Crystal & Space group & System & Theory & Remark & Result & measured \\
\hline
BaPd$_{2}$PAs & No. 99 & - & PBEsol & doubtful & electronic density of states near the Fermi level (within about 0.4 eV) 0.411 states/eV per atom & - \\
B$_{6}$N$_{3}$AsP$_{2}$ & No. 8 & Ge substituting for P (site 2 of 2), sublattice concentration 1/4 & optB88-vdW & - & electronic density of states near the Fermi level (within about 0.4 eV) 0.048 states/eV per atom & - \\
Na3AgIn2 & Fd-3m & Mg substituting for Ag, 1 in 4 & r2SCAN & - & electronic density of states near the Fermi level (within about 0.4 eV) 0.331 states/eV per atom & - \\
TiMoN$_{2}$ & No. 187 & - & r2SCAN & - & electronic density of states near the Fermi level (within about 0.4 eV) 0.295 states/eV per atom & - \\
Ti$_{3}$Nb$_{2}$CN$_{4}$ & No. 8 & neutral Nb vacancy (next to 2 C and 4 N), supercell of 30 atoms & r2SCAN & - & electronic density of states near the Fermi level (within about 0.4 eV) 0.311 states/eV per atom & - \\
Ge$_{3}$Si$_{3}$C$_{2}$ & No. 156 & neutral Si-on-C antisite (next to 3 Ge and 1 Si), supercell of 32 atoms & GFN1-xTB (tight binding) & - & electronic density of states near the Fermi level (within about 0.4 eV) 0.114 states/eV per atom & - \\
Nb$_{2}$AlC MAX phase & - & neutral C vacancy, supercell of 32 atoms & PBE & - & electronic density of states near the Fermi level (within about 0.4 eV) 0.438 states/eV per atom & - \\
Fe$_{2}$B (iron hemiboride) & No. 140 & - & r2SCAN & - & electronic density of states near the Fermi level (within about 0.4 eV) 0.467 states/eV per atom; spin polarization near the Fermi level -45.76 %; largest atomic spin magnetic moment 2.440 μB & ordered moment = 1.9 μB (tetragonal CuAl2-type, for Fe) \\
Na2Al2SiGe & P4mm & - & LDA & - & electronic density of states near the Fermi level (within about 0.4 eV) 0.155 states/eV per atom & - \\
Fe$_{6}$Al$_{2}$C & No. 123 & Mn substituting for Fe (14-fold site), sublattice concentration 1/24 & r2SCAN & - & electronic density of states near the Fermi level (within about 0.4 eV) 0.669 states/eV per atom; spin polarization near the Fermi level -37.20 %; net spin magnetization integrated over the cell 54.25 μB; largest atomic spin magnetic moment 2.700 μB & - \\
NbWGeSi3 & Pm & - & PBE & - & electronic density of states near the Fermi level (within about 0.4 eV) 0.262 states/eV per atom & - \\
HfTe$_{2}$ (hafnium(IV) telluride) & No. 12 & - & PBE+D3(BJ) & - & electronic density of states near the Fermi level (within about 0.4 eV) 0.285 states/eV per atom; intraband plasma frequency ω$_{p}$ (isotropic average) 2.833 eV; directionally averaged resistivity–mean free path product 33.47 10⁻¹⁶ Ω m² & - \\
NbWAl$_{6}$ & No. 123 & - & WC & - & electronic density of states near the Fermi level (within about 0.4 eV) 0.438 states/eV per atom & - \\
NbMo$_{3}$S$_{8}$ & No. 25 & neutral S vacancy (site 4 of 4), supercell of 24 atoms & r²SCAN+D3(BJ) & - & electronic density of states near the Fermi level (within about 0.4 eV) 0.307 states/eV per atom & - \\
tetragonal tungsten silicide & No. 139 & - & LDA & - & electronic density of states near the Fermi level (within about 0.4 eV) 0.139 states/eV per atom & - \\
LuThAl6 & P-6m2 & - & r2SCAN & - & electronic density of states near the Fermi level (within about 0.4 eV) 0.286 states/eV per atom & - \\